DFT results

Measurements on unstrained PbTiO3 (P4mm) find a volume of 12.62 Å³/atom (298 K, diffraction). tetragonal PbTiO3 ((100) biaxial strain, ε = +3%) was studied in LDA, where its volume equals 12 Å³/atom. Within optB86b-vdW, tetragonal TiAgGa2 (P4/mmm, no. 123) is found to have a volume of 16 Å³/atom. CdMg2S2Se (R3m) (at 2 GPa) was studied in OFR2, where its volume equals 23 Å³/atom. Measurements on Co2B (I4/mcm) at ambient pressure find a volume of 8.85 Å³/atom (diffraction). Within LDA, Co2B (I4/mcm) (at 8 GPa) is found to have a volume of 8 Å³/atom. trigonal YGa3Al2 (P-3m1, no. 164) was studied in r2SCAN, where its volume equals 18 Å³/atom. Within r²SCAN+D3(BJ)-ATM, monoclinic Ba2Cu2STeSe (Cm, no. 8) ((001) biaxial strain, ε = -1%) is found to have a volume of 25 Å³/atom. As measured, BeO (P42/mnm) has a volume of 6.97 Å³/atom (diffraction). Within WC, beta-BeO is found to have a volume of 7 Å³/atom. W2RhCu (I4/mmm) was studied in SOGGA, where its volume equals 14 Å³/atom. tetragonal Tl3Cd2Cl7 (I4/mmm, no. 139) was studied in optB88-vdW, where its volume equals 30 Å³/atom. Within r2SCAN, CaZn2Ga2N4 (Cm) is found to have a volume of 12 Å³/atom. trigonal KNaPH (P3m1, no. 156) was studied in MACE-MPA-0 (machine-learned potential), where its volume equals 23 Å³/atom. Within PET-OMat-S+D3(BJ) (machine-learned potential), monoclinic Ba2Er2O5 (C2/m, no. 12) ((010) biaxial strain, ε = +0.75%) is found to have a volume of 17 Å³/atom.